First-principles data

DFT-r2SCAN run on GaAlP2 in Pmm2, neutral Ga vacancy (site 2 of 2), 48-atom cell finished: average outward movement of the atoms coordinating the defect site = -0.023 Å, largest atomic shift in the host crystal = 0.040 Å
DFT-HSE06 run on RbHgSbSe₃ in P2₁/c, monoclinic, substitutional indium on the mercury site (In_Hg), 1 in every 4 substituted (remark: doubtful: the k-mesh, or the interpolation on it, may be too coarse) finished: calculated largest energy gap near the Fermi level = 1.102 eV [experiment: undoped RbHgSbSe3 (P21/c): band gap = 1.7 eV (powder, diffuse reflectance)]
DFT-r2SCAN run on Y₂PdGe₂(100) surface in P4/mbm, tetragonal, 13.5 Å thick layer finished: work function φ = 3.24 eV
DFT-PBEsol run on La₈Zn in I4/mmm, tetragonal finished: min. optical phonon freq. at Γ (imag. as negative) = 38.72 1/cm
HSE12s run on RhCu5 in R32 finished: density of states N(E) averaged over approximately EF ± 0.4 eV = 0.293 states/eV per atom
EAM (force field) run on TaTi₃Mo₂ in P4/mmm, tetragonal finished: mean atomic volume = 16.9 Å³/atom
DFT-PBEsol run on Au₆AgIn₂Sb in Cm, monoclinic, substitutional tin on the indium site (Sn_In) (10-fold site), 1 in every 6 substituted finished: substitutional energy = 0.17 eV
DFT-HSE06 run on WCo4NiSi9 in R3m, neutral Si vacancy (site 2 of 9), 45-atom cell finished: density of states N(E) averaged over approximately EF ± 0.4 eV = 0.253 states/eV per atom
vdW-DF2 run on La₂Pt₂Au(100) surface in P4/mbm, tetragonal, 11.5 Å thick layer (remark: doubtful) finished: density of states N(E) averaged over approximately EF ± 0.2 eV = 0.657 states/eV per atom
DFT-r2SCAN run on La2C2N4ClF in Pm finished: B0 = 81 GPa
MACE-MPA-0 (machine-learned potential) run on Ba2SiSe3S in P21 finished: mean atomic volume = 30.8 Å³/atom
DFT-PBEsol run on GeGaSbSe, sheet finished: calculated largest energy gap near the Fermi level = 0.639 eV, calculated gap between the highest occupied and lowest unoccupied levels = 0.639 eV
PBEsol+DMFT run on BaRh₂Ge₂ in I4/mmm, tetragonal, substitutional arsenic on the germanium site (As_Ge), 25% As substitution finished: maximum long-time d-shell magnetic moment in the paramagnetic phase = 0.014 μ_B, largest unscreened (instantaneous) d-shell local moment = 1.179 μ_B
DFT-HSE06 run on Mn₄CuAl₅(110) surface in P4/mmm, tetragonal, 7.8 Å thick layer finished: density of states N(E) averaged over approximately EF ± 0.2 eV = 0.335 states/eV per atom, spin polarisation in the vicinity of the Fermi level = -29.18 %, highest spin moment of any atom = 3.846 μ_B
SOGGA run on Nb₃S in C2, monoclinic, substitutional zirconium on the niobium site (Zr_Nb) (4-fold site), 1 in every 24 substituted (remark: doubtful: it includes the strain energy of another functional's geometry) finished: substitutional energy = -0.39 eV
r2SCAN+D3(BJ)-ATM run on GeAsSe in C2/m, monoclinic, sheet, number of layers: 3 finished: IP = 4.96 eV